Calculated properties

MgHgS₂ (R3̄m, rhombohedral), -0.5% biaxial strain in the (0001) plane
functional: PET-OMAD-S+D3(BJ) (machine-learned potential)
mean atomic volume: 22.5 Å³ per atom

CdZn₃SnO₆ (R3m, rhombohedral)
functional: DFT-PBEsol
mean atomic volume: 12.5 Å³ per atom

Ga₂B₂N₂SbAs (Cm, monoclinic)
functional: PET-OMat-S (machine-learned potential)
mean atomic volume: 14.3 Å³ per atom

CuZr₂ (C2/m, monoclinic)
functional: DFT (r2SCAN)
mean atomic volume: 19.5 Å³ per atom
experimental value: CuZr2 (I4/mmm): volume 19.33 Å³/atom (diffraction)

Ga3B2NAs4 (R3m)
functional: HSE03
mean atomic volume: 16.7 Å³ per atom

CaLa₂Zn (P4/mmm, tetragonal), +0.8% biaxial strain in the (100) plane
functional: hybrid DFT (HSE06)
mean atomic volume: 34.8 Å³ per atom

Mg₅TeSe₄ (Immm, orthorhombic)
functional: r²SCAN+D3(BJ)
mean atomic volume: 21.2 Å³ per atom

fluorite-type purple plague, +1.2% biaxial strain in the (001) plane
functional: hybrid DFT (HSE06)
mean atomic volume: 18.3 Å³ per atom
experimental value: unstrained AuAl2 (Fm-3m): volume 18.00 Å³/atom (diffraction)

KIF₂ (P6₃/mmc, hexagonal), +1.5% biaxial strain in the (10-10) plane
functional: DFT-PBEsol
mean atomic volume: 26.0 Å³ per atom

TaVGe (P4/nmm)
functional: BEEF-vdW
mean atomic volume: 15.4 Å³ per atom

chalcopyrite magnesium silicon arsenide, -2% biaxial strain in the (110) plane
functional: DFT (r2SCAN)
mean atomic volume: 22.8 Å³ per atom

C40 vanadium disilicide (P6₂22, hexagonal), -1% biaxial strain in the (11-20) plane
functional: DFT (r2SCAN)
mean atomic volume: 12.3 Å³ per atom
experimental value: unstrained VSi2 (P6422): volume 12.82 Å³/atom (diffraction)

tetragonal double perovskite Sr₂GaSbO₆
functional: DFT (r2SCAN)
mean atomic volume: 12.2 Å³ per atom

La₂RuPtSi₆ (Amm2, orthorhombic)
functional: DFT (r2SCAN)
mean atomic volume: 18.2 Å³ per atom

SnGeSi (P-3m1), +1.5% biaxial strain in the (0001) plane
functional: PET-OMAD-S (machine-learned potential)
mean atomic volume: 25.9 Å³ per atom

Pd3Ag2AuO6 (P2/m)
functional: DFT-PBEsol
mean atomic volume: 13.5 Å³ per atom

CdZnS₂ (Pmc2₁, orthorhombic)
functional: DFT (LDA)
mean atomic volume: 21.5 Å³ per atom

K₂CdSnS₄ (I4̄, tetragonal)
functional: optB88-vdW
mean atomic volume: 28.9 Å³ per atom

Mg₅CdTeS₂Se₃ (Pmm2, orthorhombic)
functional: hybrid DFT (HSE06)
mean atomic volume: 20.9 Å³ per atom

Cu₂In (Cmcm, orthorhombic), at 8 GPa
functional: DFT-PBEsol
mean atomic volume: 13.8 Å³ per atom

CdHgZnTe₃ (P3m1, trigonal)
functional: DFT (r2SCAN)
mean atomic volume: 33.0 Å³ per atom

SrAg₂S₂ (P3̄m1, trigonal)
functional: PET-OMAD-S (machine-learned potential)
mean atomic volume: 21.3 Å³ per atom

Rb₂ScO₆Cl (Fm3̄m, cubic)
functional: DFT-PBEsol
mean atomic volume: 11.7 Å³ per atom

SrAs₂S₄ (P1, triclinic)
functional: optB88-vdW
mean atomic volume: 26.2 Å³ per atom

Sr₂AlNbO₆ (strontium aluminum niobate) (Fm3̄m, cubic)
functional: MACE-MPA-0 (machine-learned potential)
mean atomic volume: 12.2 Å³ per atom

SrNiF₆ (R3̄m, rhombohedral), at 8 GPa
functional: hybrid DFT (HSE06)
mean atomic volume: 11.2 Å³ per atom
experimental value: SrNiF6 (R-3m) at ambient pressure: volume 12.02 Å³/atom (diffraction)

NiAs-type AlP (P63/mmc), at 2 GPa
functional: mBEEF
mean atomic volume: 15.5 Å³ per atom

YTiMoIr₂ (I4̄m2, tetragonal)
functional: MS-B86bl
mean atomic volume: 19.1 Å³ per atom

gamma′-trinickel aluminide (Pm3̄m, cubic)
functional: r²SCAN+rVV10
mean atomic volume: 10.9 Å³ per atom

In4BAs2PSb2 (Cm)
functional: DFT-PBEsol
mean atomic volume: 26.4 Å³ per atom

chalcopyrite silver gallium sulfide
functional: DFT (LDA)
mean atomic volume: 20.5 Å³ per atom
experimental value: volume 21.15 Å³/atom (diffraction)

HfSc3Ga4Sb4 (I4mm)
functional: HISS
mean atomic volume: 21.9 Å³ per atom